Within r2SCAN meta-GGA, LaSc5SiSe3S2 in Cm is found to have a V/N of 21 A^3/atom.

Sr3NiN2O in P4/mmm ((001) plane strained biaxially by +1.5%) was studied in DFT (PBEsol), where its V/N equals 18 A^3/atom.

Within r²SCAN+D3(BJ), FeNb2S6 in Cm (Cm configuration, 67% heteroatomic pairs) is found to have a V/N of 18 A^3/atom.

dhcp palladium in P6_3/mmc was studied in PET-MAD-S 1.6 (machine-learned potential), where its V/N equals 15 A^3/atom. Experiment gives Pd (Fm-3m) a volume of 14.71 Å³/atom (diffraction).

BaAuSn3 in I4mm (-2% biaxial strain in the (001) plane) was studied in MACE-MPA-0 (machine-learned potential), where its V/N equals 29 A^3/atom. As measured, unstrained BaAuSn3 (I4mm) has a volume of 27.75 Å³/atom (293 K, diffraction).

Within WC, cubic inverse perovskite Ca3GeO (at 4 GPa) is found to have a V/N of 19 A^3/atom. As measured, Ca3GeO (Pm-3m) at ambient pressure has a volume of 21.14 Å³/atom (diffraction).

Pd9AgBi2 in P4/mmm (at 8 GPa) was studied in PET-MAD-S 1.6 (machine-learned potential), where its V/N equals 16 A^3/atom.

Within DFT (PBEsol), GdLaO3 in P6_3/mmc is found to have a V/N of 17 A^3/atom.